Simulation summary

Calculations on Ca2Rh3Cd (R-3m) with HSE yield a density of states within about 0.2 eV of the Fermi level of 0.397 states/eV per atom, a shear modulus (Hill average) of 42.29 GPa, a Young's modulus (Hill average) of 111.9 GPa, an elastic constant C11 of 167.1 GPa, an elastic constant C12 of 79.08 GPa and an elastic constant C13 of 66.92 GPa.
With MACE-MPA-0 (machine-learned potential), we obtain for SnCu₂Au₂Sb (I4mm, #107) a volume of 19.1 Å³/atom.
Calculations on InMgTlCl₆ (P312, #149) with vdW-DF2 yield a volume of 30.4 Å³/atom.
With BLYP, we obtain for HfBi₂MgO₆ (R3, #146) (remark: doubtful: it includes the strain energy of another functional's geometry) a formation energy of -2.20 eV/atom.
Calculations on Sr2GeSe3 (P-3m1) with r²SCAN yield a lowest optical phonon at the zone centre (negative if imaginary) of -45.61 cm⁻¹.
Calculations on BaYAgTe3 (Cmcm) with r²SCAN yield a lowest optical phonon at the zone centre (negative if imaginary) of 36.06 cm⁻¹, a mean electronic relative permittivity of 7.734 and a long-wavelength refractive index (mean over directions) of 2.781.
Calculations on SrPb2O2I2 (C2/m) with vdW-DF-cx yield an elastic Debye temperature of 154.8 K.
With r²SCAN, we obtain for HgYCsBr₆ (P312, #149) a volume of 41.6 Å³/atom.
Calculations on Ga₂Se₂Te (I4₁md, #109) with r²SCAN yield a volume of 29.2 Å³/atom. Measurements on Ga2Se2Te (I41md) find a volume of 28.26 Å³/atom (diffraction).
Calculations on Zn₂MnBa₂As₂O₂ (I4/mmm, #139) (-1% biaxial strain parallel to (001)) with r²SCAN yield a lowest optical phonon at the zone centre (negative if imaginary) of 63.54 cm⁻¹.
Calculations on TaVMoRu (P4mm) with r²SCAN yield a lattice constant a of 3.109 Å, a lattice constant c of 6.227 Å, a density of 11.83 g/cm³, a mean distance to the nearest neighbour of 2.663 Å, a shortest distance from V to its first shell of neighbours of 2.624 Å and a longest distance from V to its first shell of neighbours of 2.695 Å.
Calculations on ordered Sn₀.₄Si₀.₂Ge₀.₄ (R3m, #160) (at 2 gigapascals) with GGA-PBEsol yield a volume of 25.9 Å³/atom.